Simulation summary

Ga2La3Rh18Si10 (space group C2), close dopant pair / rev-vdW-DF2 (remark: doubtful: it includes the strain energy of another functional's geometry) / defect–defect interaction energy (negative if attractive) 0.018 eV
Cu2GeTe3 (space group Cm), W_Ge, on 1 of 5 sublattice sites / r2SCAN (remark: doubtful: the average over energy may be far from the value at the Fermi level itself, and can even change the other way) / electronic density of states near the Fermi level (within about 0.4 eV) 0.220 states/eV per atom
Pd4Au3Sn2 (space group C2/m), (010) surface, 6.2 Å film / WC / workfunction 4.7 eV
ordered Sc0.625In0.375N (space group Cmmm), neutral Sc_In (site 3 of 3), 32-atom supercell / LC-ωPBE / computed largest E_g near the Fermi energy 6.566 eV / computed HOMO-LUMO energy gap ΔE_HL 6.566 eV
La2W2O9 (space group P-1), Bi substituting for W (5-fold site), 1 in 4 / r2SCAN (remark: doubtful: two programs disagree under PBEsol) / energy of substitution 8.1 eV
Si4Ti2V3 (space group P21/c), (010) surface, 12.8 Å thick film / HISS / workfunction 3.7 eV
CsMnBiCl6 (space group P312), neutral Cl interstitial, 27-atom cell, from the pure elements / PBEsol / E_form -0.5 eV
AsBaCaCdP (space group Cmc21), (100) surface, 8.7 Å thick film / HSE12s / electron affinity 2.7 eV
Hf3Se5Sn2Te5 (space group P1) / r²SCAN+rVV10 / electronic density of states near the Fermi level (within about 0.4 eV) 0.167 states/eV per atom
β-BiFeO3 (space group Pnma) / MACE-MPA-0 (machine-learned potential) (remark: not the ground state) / cell volume per atom 13 Å³/atom [experiment: BiFeO3 (R3c): volume 12.40 Å³/atom (10 K, diffraction)]
Hf7ZrC3N5 (space group P3m1), O substituting for N (site 1 of 5), 5% O / MS-B86bl / electronic density of states near the Fermi level (within about 0.4 eV) 0.252 states/eV per atom
Ga2In2S5Se (space group C2) / PBEsol / incompressibility 81 GPa
Cd2HgTe5Zn2 (space group Cm) / HSE06 / computed largest E_g near the Fermi energy 1.095 eV / computed HOMO-LUMO energy gap ΔE_HL 1.095 eV
BeCdTe3Zn (space group P3m1) / HSE06 / cell volume per atom 29 Å³/atom
GaNb3Ru4 (space group R-3m) / PBEsol / formation energy -0.3 eV per atom
AgCuS2SeSn (space group P21) / r2SCAN / energy relative to the composition-weighted average of Ag2SnS2Se and Cu2SnS2Se in their Cmc21 forms -1.212 meV atom⁻¹